Simulation summary

| formula | symmetry | case | theory | remark | result | measured |
|---|---|---|---|---|---|---|
| FePt | Pm-3m | at the lattice parameters of FeNi | AM05 | - | net magnetic moment μ 1.4 μB per atom | unstrained FePt (L1_0, P4/mmm): saturation moment per atom = 1.7 μB (approximate value, magnetometry) |
| MnFeCo<sub>3</sub>Pt<sub>3</sub> | Pmmm | - | DFT-PBE | - | density of electronic states g(E) within roughly 0.2 eV on either side of the Fermi level 1.242 states/eV per atom; spin polarization ratio near the Fermi energy 4.05 %; largest atomic spin magnetic moment 2.892 μ_B | - |
| OsRhAl<sub>2</sub> | Fm-3m | - | DFT-PBEsol | - | crystal density 10.81 g/cm3; nearest-neighbor distance averaged over all atoms 2.587 Å; unit-cell parameter a 5.974 Å; average of the 8 shortest interatomic distances from the Os site 2.587 Å | - |
| RuNiGeSi | Pm | - | MACE-MPA-0 (machine-learned potential) | - | Hill shear modulus 84.52 GPa; Young's modulus (Voigt–Reuss–Hill average) 215.1 GPa | - |
| Pb<sub>2</sub>SO<sub>5</sub> | C2/m | ε = -3% along [010], all other strain components zero | DFT-PBE | doubtful | hole eff. mass (directional harmonic avg.) 2.234 m_e | - |
| Co<sub>2</sub>PtNi | Pmmm | - | SevenNet-0 (machine-learned potential) | - | B<sub>0</sub> 247 GPa | - |
| hexagonal CdTe | - | - | Stillinger-Weber (force field) | - | C<sub>44</sub> 18.20 GPa; Poisson's ratio (Hill) 0.298; v<sub>L</sub> (polycrystal) 3.436 km/s; transverse elastic wave velocity in the polycrystal 1.844 km/s; elastic-constant Debye temperature T<sub>D</sub> 189.3 K | CdTe (zinc blende, F-43m): Debye temperature = 163 K (from elastic constants); CdTe (zincblende, F-43m): Poisson's ratio = 0.41, longitudinal speed of sound = 3.35 km/s, transverse speed of sound = 1.7 km/s (300 K) |
| γ-TiCu | P4/nmm | at a pressure of 8 GPa | rev-vdW-DF2 | - | density of electronic states g(E) within roughly 0.2 eV on either side of the Fermi level 0.585 states/eV per atom; Fermi-surface average of v<sub>F</sub> 3.917 10⁵ m/s | - |
| MgZnSiGeO<sub>6</sub> | R3 | (0001) biaxial strain, ε = +1.5% | rigid-ion Morse (force field) | - | average volume per atom 10 Å³/atom | - |
| Sr<sub>6</sub>CN<sub>2</sub>Te | P4/mmm | - | DFT-PBE | doubtful: it includes the strain energy of another functional's geometry | ΔH<sub>f</sub> -0.3 eV atom⁻¹ | - |
| wurtzite ZnO | - | - | DFT-PBE | - | average volume per atom 12 Å³/atom | volume = 11.90 Å³/atom (298 K, diffraction) |
| HfMoN<sub>2</sub> | P-6m2 | uniaxial strain ε = -3% along [1-100] | DFT-PBEsol | - | density of electronic states g(E) within roughly 0.2 eV on either side of the Fermi level 0.252 states/eV per atom; Fermi-surface average of v<sub>F</sub> 2.932 10⁵ m/s | - |
| SbB3N4 | Pmm2 | on the lattice of AlB3N4 | DFT (LDA) | - | density of electronic states g(E) within roughly 0.2 eV on either side of the Fermi level 0.345 states/eV per atom | - |
| zinc-blende ZnS | F-43m | uniaxial strain ε = +0.75% along [111] | PBE+D3(BJ) | - | computed minimum direct energy gap 2.141 eV | unstrained ZnS (cubic, F-43m): band gap = 3.68 eV (298 K) |
| La | I4/mmm | - | r2SCAN+SOC | - | average volume per atom 37 Å³/atom | La (Fm-3m): volume = 37.13 Å³/atom (diffraction) |
| CoNi<sub>3</sub>Si<sub>8</sub> | Pm-3m | (110) biaxial strain, ε = -0.8% | SevenNet-0 (machine-learned potential) | - | average volume per atom 13 Å³/atom | - |
| NiCu<sub>2</sub>Al | Cmmm | (010) biaxial strain, ε = -1.5% | DFT-PBE | - | density of electronic states g(E) within roughly 0.2 eV on either side of the Fermi level 0.504 states/eV per atom; Fermi-surface average of v<sub>F</sub> 4.795 10⁵ m/s; energy relative to the unstrained structure 2.172 meV per atom; average in-plane normal stress (+ tensile, − compressive) -1.883 GPa | - |
| In<sub>8</sub>MoSSe<sub>6</sub> | P3m1 | - | r2SCAN+rVV10 | - | ΔH<sub>f</sub> -0.4 eV atom⁻¹ | - |
| hexagonal close-packed Pd | - | - | GFN1-xTB (tight binding) | - | ΔE vs. FCC 12.17 meV per atom | - |
| NbW<sub>2</sub>Ga<sub>6</sub> | C222 | at the lattice parameters of NbW<sub>2</sub>Al<sub>6</sub> | DFT-PBEsol | - | nearest-neighbor distance averaged over all atoms 2.641 Å; average of the 10 shortest interatomic distances from the Ga site 2.759 Å | - |
| B20 NiSi | P213 | - | WC | - | density of electronic states g(E) within roughly 0.2 eV on either side of the Fermi level 0.328 states/eV per atom | - |
| HfV<sub>3</sub>O<sub>8</sub> | C2/m | - | DFT (LDA) | - | density of electronic states g(E) within roughly 0.4 eV on either side of the Fermi level 0.581 states/eV per atom; spin polarization ratio near the Fermi energy 78.53 %; largest atomic spin magnetic moment 0.897 μ_B | - |
| ThPtSn | F-43m | - | AM05 | - | average volume per atom 25 Å³/atom | - |
| NiAg<sub>2</sub>Cu<sub>4</sub> | I4mm | - | EAM (force field) | doubtful: it relaxed to a cell whose proportions differ from the given one's by over 8% | average volume per atom 14 Å³/atom | - |
| HfSiC<sub>2</sub> | P3m1 | - | DFT-PBEsol | - | average volume per atom 13 Å³/atom | - |
| cubic Laves phase Au<sub>2</sub>Pb | - | (001) biaxial strain, ε = +0.8% | EAM (force field) | without LO-TO splitting | highest Γ-point phonon frequency 126 cm-1 | - |
| La<sub>2</sub>FeScO<sub>6</sub> | R-3 | - | r2SCANh | not the ground state | computed E<sub>g</sub> 2.9 eV | - |
| ZrO2 | P42/nmc | +2.25% shear strain between [110] and [001] | DFT-PBE | - | m<sub>e</sub>* 0.82 m_e | - |
| Pb8S2Se3Te3 | Pmm2 | +1% uniaxial strain along [001] | GFN1-xTB (tight binding) | - | average volume per atom 28 Å³/atom | - |
| AgNi<sub>5</sub>Sn<sub>2</sub> | Pm | - | MACE-MPA-0 (machine-learned potential) | - | Hill shear modulus 45.21 GPa; Young's modulus (Voigt–Reuss–Hill average) 122.7 GPa; Poisson's ratio (Hill) 0.357; v<sub>L</sub> (polycrystal) 4.613 km/s; transverse elastic wave velocity in the polycrystal 2.175 km/s; elastic-constant Debye temperature T<sub>D</sub> 303.3 K | - |
| CsCl-type TlBr | Pm-3m | - | MACE-MPA-0 (machine-learned potential) | - | average volume per atom 34 Å³/atom | volume = 31.52 Å³/atom (diffraction) |
| HfSnS<sub>3</sub>Se | P3m1 | uniaxial strain ε = +2.4% along [1-100] | DFT-PBEsol | - | hole eff. mass (directional harmonic avg.) 0.301 m_e | - |